DFT results

[PBE+D3(BJ)] Mg1 S2 Sn1 (I4mm): mass per unit volume = 4.085 g/cc, nearest-neighbor distance averaged over all atoms = 2.512 angstrom, a-axis length = 3.845 angstrom, lattice parameter c = 11.39 angstrom, ⟨d⟩ from the Mg site to its 3 NNs = 2.624 angstrom
[DFT (PBE)] Ba3 Hf2 O9 Ta1 (P4/mmm): mass per unit volume = 8.307 g/cc, nearest-neighbor distance averaged over all atoms = 2.253 angstrom, a-axis length = 4.172 angstrom, lattice parameter c = 12.56 angstrom, ⟨d⟩ from the Hf site to its 6 NNs = 2.095 angstrom
[DFT (PBE)] Mg3 N4 Sc2 (C2/c): mass per unit volume = 3.161 g/cc, nearest-neighbor distance averaged over all atoms = 2.107 angstrom, a-axis length = 9.940 angstrom, lattice parameter b = 7.224 angstrom, lattice parameter c = 6.406 angstrom, β (conventional cell) = 90.89 degrees
[r2SCAN meta-GGA] TiNi2Sn (Fm-3m): mass per unit volume = 8.431 g/cc, nearest-neighbor distance averaged over all atoms = 2.629 angstrom, a-axis length = 6.071 angstrom, ⟨d⟩ from the Sn site to its 8 NNs = 2.629 angstrom [measured: density = 8.35 g/cm³ (AlCu2Mn type, powder, X-ray density), a = 6.089 Å (AlCu2Mn type, powder)]
[DFT (PBE)] Ag1 Fe1 Pd6 (P4/mmm): mass per unit volume = 10.87 g/cc, nearest-neighbor distance averaged over all atoms = 2.740 angstrom, a-axis length = 3.957 angstrom, lattice parameter c = 7.829 angstrom, ⟨d⟩ from the Ag site to its 12 NNs = 2.830 angstrom
[DFT (PBEsol)] In3 Pd1 (Pm-3m): mass per unit volume = 9.124 g/cc, nearest-neighbor distance averaged over all atoms = 3.073 angstrom, a-axis length = 4.345 angstrom, ⟨d⟩ from the In site to its 12 NNs = 3.073 angstrom
[DFT (PBEsol)] Ga3 Ir4 Zr1 (Im-3m): mass per unit volume = 15.12 g/cc, nearest-neighbor distance averaged over all atoms = 2.672 angstrom, a-axis length = 6.170 angstrom, ⟨d⟩ from the Zr site to its 8 NNs = 2.672 angstrom
[r2SCAN meta-GGA] Ba1 O6 Sn1 Sr1 Zr1 (P4_2/mmc): mass per unit volume = 6.240 g/cc, nearest-neighbor distance averaged over all atoms = 2.228 angstrom, a-axis length = 5.848 angstrom, lattice parameter c = 8.263 angstrom
[DFT (PBEsol)] O6 Sn1 Sr2 Ti1 (Fm-3m), biaxial ε∥ = -2%, (001) plane: mass per unit volume = 5.939 g/cc, nearest-neighbor distance averaged over all atoms = 2.097 angstrom, min. Sn–1NN distance = 1.994 angstrom, longest Sn–neighbour distance in the first coordination sphere = 2.055 angstrom, (001) out-of-plane strain = 1.277 %
[rev-vdW-DF2] trigonal MnBi2Se4: mass per unit volume = 7.125 g/cc, nearest-neighbor distance averaged over all atoms = 2.800 angstrom, a-axis length = 4.067 angstrom, lattice parameter c = 38.49 angstrom, ⟨d⟩ from the Se site to its 3 NNs = 2.791 angstrom [measured: MnBi2Se4 (R-3m): a = 4 Å (film, 20 layers, STM atomic imaging)]
[DFT (PBEsol)] Ge1 Sc2 Te4 (I-4m2): mass per unit volume = 5.717 g/cc, nearest-neighbor distance averaged over all atoms = 2.881 angstrom, a-axis length = 5.822 angstrom, lattice parameter c = 11.53 angstrom, ⟨d⟩ from the Sc site to its 6 NNs = 2.900 angstrom
[DFT (PBE)] hcp Sc: mass per unit volume = 3.038 g/cc, nearest-neighbor distance averaged over all atoms = 3.212 angstrom, a-axis length = 3.317 angstrom, lattice parameter c = 5.158 angstrom, ⟨d⟩ from the Sc site to its 12 NNs = 3.264 angstrom [measured: density = 2.99 g/cm³ (hexagonal, 298 K), a = 3.31, c = 5.28 Å (hexagonal)]
[DFT-LDA] rock salt FeO, biaxial ε∥ = +1%, (001) plane: mass per unit volume = 6.502 g/cc, nearest-neighbor distance averaged over all atoms = 2.063 angstrom, min. O–1NN distance = 2.063 angstrom, longest O–neighbour distance in the first coordination sphere = 2.109 angstrom, (001) out-of-plane strain = -1.222 % [measured: unstrained FeO (wüstite, Fm-3m): density = 5.7 g/cm³]
[rev-vdW-DF2] Bi2 Pb2 Te5 (R3m): mass per unit volume = 7.642 g/cc, nearest-neighbor distance averaged over all atoms = 3.099 angstrom, a-axis length = 4.462 angstrom, lattice parameter c = 55.58 angstrom, ⟨d⟩ from the Pb site to its 3 NNs = 3.067 angstrom [measured: Bi2 Pb2 Te5 (Pb2Bi2Se5 type, P-3m1): density = 8.1 g/cm³ (film, from lattice parameters, electron diffraction)]
[rev-vdW-DF2] O5 W1 Zr1 (Pmc2_1): mass per unit volume = 5.107 g/cc, nearest-neighbor distance averaged over all atoms = 1.867 angstrom, a-axis length = 3.545 angstrom, lattice parameter b = 11.71 angstrom, lattice parameter c = 5.561 angstrom, ⟨d⟩ from the Zr site to its 4 NNs = 1.987 angstrom
[DFT-LDA] LiPd7 (Fm-3m): mass per unit volume = 11.30 g/cc, nearest-neighbor distance averaged over all atoms = 2.693 angstrom, a-axis length = 7.617 angstrom, ⟨d⟩ from the Pd site to its 12 NNs = 2.693 angstrom
[PBE+D3(BJ)] Au1 Er1 F2 H2 (R3m): mass per unit volume = 7.629 g/cc, nearest-neighbor distance averaged over all atoms = 2.065 angstrom, a-axis length = 3.462 angstrom, lattice parameter c = 25.42 angstrom, ⟨d⟩ from the Er site to its 7 NNs = 2.144 angstrom
[rev-vdW-DF2] Ni1 O1 (P4/nmm): mass per unit volume = 5.983 g/cc, nearest-neighbor distance averaged over all atoms = 1.901 angstrom, a-axis length = 3.719 angstrom, lattice parameter c = 2.998 angstrom, ⟨d⟩ from the Ni site to its 4 NNs = 1.901 angstrom [measured: Ni1 O1 (bunsenite, Fm-3m): density = 6.809 g/cm³ (X-ray density)]
[DFT-LDA] K2 Te1 (Fm-3m): mass per unit volume = 2.750 g/cc, nearest-neighbor distance averaged over all atoms = 3.430 angstrom, a-axis length = 7.922 angstrom, ⟨d⟩ from the Te site to its 8 NNs = 3.430 angstrom [measured: density = 2.52 g/cm³ (fluorite, pycnometric), a = 8.168 Å (antifluorite)]
[DFT (PBEsol)] ordered HgS0.2Te0.8 (R3m): mass per unit volume = 7.841 g/cc, nearest-neighbor distance averaged over all atoms = 2.738 angstrom, a-axis length = 4.526 angstrom, lattice parameter c = 55.35 angstrom, ⟨d⟩ from the Hg site to its 4 NNs = 2.773 angstrom
[DFT (PBEsol)] ZnCd3S4 (P-43m): mass per unit volume = 4.731 g/cc, nearest-neighbor distance averaged over all atoms = 2.408 angstrom, a-axis length = 5.712 angstrom, ⟨d⟩ from the S site to its 4 NNs = 2.476 angstrom
[DFT (PBE)] Cl3 Cs1 Cu2 (Cmcm): mass per unit volume = 3.544 g/cc, nearest-neighbor distance averaged over all atoms = 2.542 angstrom, a-axis length = 9.955 angstrom, lattice parameter b = 13.13 angstrom, lattice parameter c = 5.252 angstrom, Cl-site bond distance averaged over the first neighbor shell = 2.404 angstrom [measured: a = 9.498, b = 11.887, c = 5.594 Å (diffraction, on the paper's own axes)]
[DFT (PBE)] In2GaAlSb4 (Fmm2): mass per unit volume = 5.085 g/cc, nearest-neighbor distance averaged over all atoms = 2.740 angstrom, a-axis length = 9.101 angstrom, lattice parameter b = 18.20 angstrom, lattice parameter c = 12.83 angstrom
[DFT (PBEsol)] Hg6 Mo1 (Fm-3m): mass per unit volume = 14.19 g/cc, nearest-neighbor distance averaged over all atoms = 2.995 angstrom, a-axis length = 8.472 angstrom, ⟨d⟩ from the Mo site to its 12 NNs = 2.995 angstrom